Within PET-OMat-S+D3(BJ) (machine-learned potential), the (110) surface of RbCl [Pm-3m] (13.7 Å film) is found to have a surface energy of 0.29 J/m².
Experimentally, GaN (P63mc) has a work function of 4.1 eV. Within DFT-PBE, the (001) surface of rock-salt GaN [Fm-3m] (6.3 Å film) is found to have a work function of 4.65 eV.
In experiments on CoSi (P213), the work function is 4.87 eV (polycrystal). Within DFT-PBE, the (001) surface of B20 CoSi [P213] (6.6 Å film) is found to have a work function of 4.49 eV.
orthorhombic ZrGe (zirconium monogermanide) [Pnma, No. 62] was studied in DFT-PBE, where its lattice constant a equals 7.097 Å, its lattice constant b equals 3.939 Å, its lattice constant c equals 5.419 Å, its density equals 7.185 g/cm³, its mean distance to the nearest neighbour equals 2.711 Å and its shortest distance between two atoms equals 2.671 Å.
The (0001) facet of trigonal Cu<sub>2</sub>ZrP<sub>2</sub> [P-3m1, No. 164] (12.2 Å thick layer) was studied in DFT (LDA), where its density of states within about 0.2 eV of the Fermi level equals 0.187 states/eV per atom.
A neutral vacant zinc site (site 1 of 2) in trigonal MgZnO<sub>2</sub> [P3m1, No. 156] (32-atom host supercell) was studied in DFT-PBE, where its net spin moment of the cell equals 1.969 μB and its largest spin moment on one atom equals 0.352 μB.
Within DFT-PBEsol, cubic Nb<sub>2</sub>Cd<sub>3</sub>P<sub>4</sub> [P-43m, No. 215] is found to have a density of states within about 0.4 eV of the Fermi level of 0.570 states/eV per atom.
The (100) surface of TaNiSi2 [Pmn21] (6.1 Å film) was studied in MACE-MPA-0 (machine-learned potential), where its surface energy equals 1.47 J/m².
Within PBE+D3(BJ), a neutral Bi vacancy (site 1 of 3) in BiSbTe2 [P3m1] (36-atom cell) (remark: doubtful: the moment doesn't fit the electron count, so bands are partly filled on this k-mesh) is found to have a net spin moment of the cell of 0.637 μB and a largest spin moment on one atom of 0.028 μB.
The (11-20) surface of HgZnSe2 [P3m1] (6.2 Å film) was studied in PET-MAD-S 1.6 (machine-learned potential), where its surface energy equals 0.27 J/m².
A neutral O vacancy (site 1 of 2) in SiO2 [Pna21] (24-atom cell, Si-rich) was studied in SevenNet-0 (machine-learned potential), where its defect formation energy equals 0.94 eV.
orthorhombic SnSiO<sub>4</sub> [Pmmm, No. 47] was studied in DFT-PBEsol, where its density equals 5.750 g/cm³, its mean distance to the nearest neighbour equals 1.879 Å, its lattice constant a equals 2.955 Å, its lattice constant b equals 6.364 Å, its lattice constant c equals 6.474 Å and its mean distance from Si to its 6 nearest neighbours equals 1.888 Å.
In experiments on NiSi (Pnma), the work function is 4.82 eV. The (001) facet of B20 nickel monosilicide [P2<sub>1</sub>3, No. 198] (9.0 Å thick layer) was studied in vdW-DF-cx, where its work function equals 4.73 eV.
Within DFT-PBEsol, tetragonal Na<sub>2</sub>Ti<sub>2</sub>Sb<sub>2</sub>O [I4/mmm, No. 139] is found to have a density of states within about 0.4 eV of the Fermi level of 0.488 states/eV per atom.
The (11-20) facet of rhombohedral Li<sub>2</sub>NbBiO<sub>6</sub> [R-3, No. 148] (10.4 Å thick layer) was studied in DFT-PBE, where its electron affinity equals 6.12 eV.
Within DFT-PBE, a neutral vacant oxygen site (site 8 of 8) in monoclinic CdZn<sub>3</sub>O<sub>4</sub> [Cm, No. 8] (32-atom cell, chemical potentials of the pure elements) is found to have a defect formation energy of 3.10 eV.
Within RPBE, the neutral platinum self-interstitial in tetragonal Pt<sub>5</sub>CdAs [P4/mmm, No. 123] (28-atom cell, chemical potentials of the pure elements) (remark: doubtful: it includes the strain energy of another functional's geometry) is found to have a defect formation energy of 1.82 eV.
A neutral vacant nitrogen site (next to 3 Al, 2 Sc and 1 Y) in triclinic YScAlN<sub>3</sub> [P1, No. 1] (24-atom cell, chemical potentials of the pure elements) was studied in revTPSS (remark: doubtful: it includes the strain energy of another functional's geometry), where its defect formation energy equals 3.16 eV.
Within PET-OMat-S (machine-learned potential), LiMgAg2 [P4/mmm] (remark: doubtful: the cell and its end members may not have kept one structure) is found to have an energy of mixing from MgAg and LiAg in the Pm-3m structure of -3.873 meV/atom.
Within DFT (LDA), rhombohedral CdMgAlGa<sub>3</sub>O<sub>8</sub> [R3m, No. 160] is found to have an energy of formation of -2.47 eV per atom.
monoclinic ZrSnS<sub>4</sub> [P2/m, No. 10] was studied in SevenNet-0+D3(BJ) (machine-learned potential) (remark: without LO-TO splitting), where its top optical phonon equals 317 cm⁻¹.
Within DFT-PBEsol, a titanium-on-scandium substitution (site 3 of 3) in monoclinic ScAlN<sub>2</sub> [Cm, No. 8] (site fraction 1/6) (remark: doubtful: it includes the strain energy of another functional's geometry) is found to have a substitution energy of 1.25 eV.
Within DFT-PBEsol, HfNbAlC [P-3m1] is found to have a density of states within about 0.4 eV of the Fermi level of 0.344 states/eV per atom.
Within PBE+D3(BJ), a nanosheet of trigonal HfZr<sub>3</sub>Se<sub>8</sub> [P-3m1, No. 164] (N = 3 layers) (remark: doubtful: the gap is so narrow that the bands may be inverted) is found to have a mean electron mass of 0.34 electron masses.
Within DFT (r2SCAN), a carbon-on-arsenic substitution in orthorhombic GaAlAsSb [Pmm2, No. 25] (site fraction 1/8) is found to have a lattice constant a of 4.121 Å, a lattice constant b of 4.121 Å, a lattice constant c of 5.862 Å, a mean distance from the doped site to its 4 nearest neighbours of 2.033 Å and a change in volume per atom of -3.907 %.
A neutral vacant cobalt site in tetragonal Co<sub>2</sub>ZrSi<sub>2</sub> [I4/mmm, No. 139] (25-atom host supercell) was studied in DFT-PBEsol, where its mean outward shift of the defect site's first shell of neighbours equals -0.252 Å and its largest shift of a host atom equals 0.253 Å.
A nanosheet of rhombohedral SnZnSe<sub>2</sub> [R3m, No. 160] (N = 2 layers) was studied in PBE+D3(BJ), where its hole mass (harmonic mean over directions) equals 1.028 m_e.
C16 Zr<sub>2</sub>Ni [I4/mcm, No. 140] was studied in DFT (LDA), where its density of states within about 0.4 eV of the Fermi level equals 1.170 states/eV per atom.
Within DFT (r2SCAN), TiTaSi4 [F222] is found to have a density of states within about 0.4 eV of the Fermi level of 0.258 states/eV per atom.
A neutral vacant gold site in rhombohedral PdAu [R-3m, No. 166] (+1% equibiaxial strain in (0001) ∥ cubic {111}, supercell size: 32 atoms, μ at the Au-rich limit) was studied in SevenNet-l3i5 (machine-learned potential), where its defect formation energy equals 0.76 eV.
Within DFT-PBEsol, the (010) facet of monoclinic HfZrO<sub>4</sub> (hafnium zirconate) [P2<sub>1</sub>/m, No. 11] (5.4 Å thick layer) is found to have an ionization potential of 5.84 eV.
In the lab, ZnS (F-43m) shows a longitudinal speed of sound of 5.398 km/s (295 K, Voigt-Reuss-Hill average of measured elastic constants), a transverse speed of sound of 2.56 km/s (sphalerite) and a Debye temperature of 315 K (zincblende). zinc-blende ZnS [F-43m] was studied in Stillinger-Weber (force field), where its longitudinal speed of sound in a polycrystal equals 5.138 km/s, its transverse speed of sound in a polycrystal equals 2.309 km/s and its elastic Debye temperature equals 286.9 K.